Calculated properties

Calculations on NaCl-type tin(II) telluride (at p = 1.5 GPa) with DFT-PBE yield a cell volume per atom of 31.6 A^3/atom. As measured, SnTe (Fm-3m) at ambient pressure has a volume of 31.45 Å³/atom (diffraction).
Calculations on Al4P3As (P-4m2, #115) (+2.25% biaxial strain parallel to (001), zero out-of-plane strain) with DFT-PBE yield a lowest ω_opt(Γ) (< 0 if imaginary) of 99.53 cm-1, a mean electronic dielectric constant ε_∞ of 8.647 and a direction-averaged n(0) of 2.941.
Calculations on cubic SrRuO3 (Pm-3m) with DFT-PBEsol yield an a of 3.907 Å, a mass density of 6.590 g/cc and a mean nearest-neighbor separation of 2.115 Å. Experiment gives SrRuO3 (orthorhombic, Pnma) a density of 6.484 g/cm³.
With DFT-r2SCAN, we obtain for iron (Fe) (Im-3m, #229) a net magnetization of 2.42 Bohr magnetons per atom. In experiments on it, the saturation moment per atom is 2.2 μB (bcc, 0 K).
With SCAN, we obtain for hafnium oxysulfide (HfOS) (P213, #198) a calculated E_g^dir of 3.981 eV.
With DFT-PBE, we obtain for kappa-carbide Fe3AlC a net magnetization of 0.61 Bohr magnetons per atom.
Calculations on InAl2N3 (P3m1, #156) (cell parameters taken from GaAl2N3) with MACE-MPA-0 (machine-learned potential) yield a bulk elastic modulus of 248 GPa.
With PBE+D3(BJ), we obtain for LuNbP2I2 (Pm, #6) (+4.5% biaxial strain parallel to (100), zero out-of-plane strain) an elastic strain energy of 30.44 meV atom⁻¹ and a direction-averaged in-plane stress σ_ip (positive for tension) of 3.866 GPa.
Calculations on a sheet of HfTiS6 (biaxially strained in plane by +2%) with DFT-HSE06 (remark: doubtful) yield an electron affinity χ of 4.79 eV.
Calculations on Ba6SiGeO10 (I-42m) with MACE-MPA-0 (machine-learned potential) yield a cell volume per atom of 17.9 A^3/atom.
Calculations on HfNb3O8 (Cmmm, #65) (-0.8% axial strain in the [100] direction) with MACE-MPA-0 (machine-learned potential) yield a cell volume per atom of 12.4 A^3/atom.
Calculations on Nb3V2N5 (I4/mmm, #139) with PET-OMat-S (machine-learned potential) yield a C44 of 86.78 GPa, a Voigt-Reuss-Hill Poisson ratio ν_VRH of 0.303, a longitudinal sound speed in the polycrystalline material of 7.848 km/s, a polycrystalline transverse sound velocity of 4.171 km/s and a Debye temperature from elastic constants of 638.5 K.
With MACE-MPA-0 (machine-learned potential), we obtain for CsCl-type HgMn (Pm-3m, #221) a cell volume per atom of 18.3 A^3/atom. Experimentally, it has a volume of 18.38 Å³/atom (diffraction).
With DFT-PBE, we obtain for alpha-alane (-1.5% biaxial strain parallel to (10-10)) an elastic strain energy of 1.326 meV atom⁻¹ and a direction-averaged in-plane stress σ_ip (positive for tension) of -1.693 GPa.
Calculations on RuCuGa (I4mm, #107) (cell parameters taken from RuCuAl) with WC yield a calculated electronic band gap of 0.00 eV.
Calculations on TlGaSeTe (Fmmm) with DFT-PBE yield a cell volume per atom of 30.3 A^3/atom.